First-principles data

orthorhombic Pt4CuAl3 in Cmmm, #65 / PBE / volume: 14 Å3/atom
triclinic CrSCl in P1, #1 / PBE / volume: 20 Å3/atom
tetragonal K3VO4 in I-42m, #121, spin-unpolarized / PBE / volume: 19 Å3/atom [experiment: K3VO4 (I-42m): volume 17.82 Å³/atom (diffraction)]
hexagonal Li2MnN in P6/mmm, #191 / r2SCAN / volume: 11 Å3/atom
tetragonal SrRh4As3 in P4/mmm, #123 / r2SCAN / volume: 18 Å3/atom
monoclinic Tl2IrS2Cl in P2_1/m, #11 / r2SCAN / volume: 24 Å3/atom
Na2BeSnS4 in I-4 / r2SCAN / volume: 22 Å3/atom
monoclinic Cs2SbCl6 in C2/m, #12 / r2SCAN / volume: 32 Å3/atom